How well do first-principles methods describe C10H8F2O2 (P1)?

### Volume
| source | value | notes |
|---|---|---|
| r2SCAN+rVV10 | 9.01 Å³/atom | calculated |
| lab | 9.74 Å³/atom | 180 K, diffraction |